First-principles data

Within PBEsol, the (010) face of orthorhombic VW3 (space group Cmmm, No. 65) (d_slab = 6.7 Å) is found to have a density of states within about 0.2 eV of the Fermi level of 1.008 states/eV per atom.
A sheet of MoSeTe (space group P21/m) (2 layers) was studied in PBE+D3(BJ), where its work function equals 4.60 eV.
Within PBEsol, trigonal Pb2Sb3AsO12 (space group P312, No. 149) is found to have a calculated band gap of 1.90 eV.
As measured, bulk MgTe (F-43m) has a band gap of 3.67 eV (2 K). Within PBE, the (10-10) face of NiAs-type MgTe (space group P63/mmc, No. 194) (d_slab = 18.1 Å) is found to have a calculated smallest direct gap of 1.391 eV.
The (110) surface of LiMg2Pt (space group Fm-3m) (4.5 Å film) was studied in PBEsol, where its density of states within about 0.2 eV of the Fermi level equals 0.545 states/eV per atom.
When bulk CdZnSe2 (alloy, F-43m) is measured, the band gap is 2.1 eV (experimental value quoted from Adachi's 2009 compilation). Within LDA, the (11-20) face of rhombohedral CdZnSe2 (space group R3m, No. 160) (d_slab = 4.2 Å) is found to have a calculated band gap of 2.09 eV.
Within PBEsol, a neutral vacant Ge site (site 1 of 3) in monoclinic Ge3Si5 (space group Pm, No. 6) (32 atoms per supercell) (remark: doubtful) is found to have a net spin moment of the cell of 0.321 μB and a largest spin moment on one atom of 0.044 μB.
Within PBEsol, orthorhombic InGaAsSb (space group Pmm2, No. 25) is found to have a lattice constant a of 4.286 Å, a lattice constant b of 4.330 Å and a lattice constant c of 6.120 Å.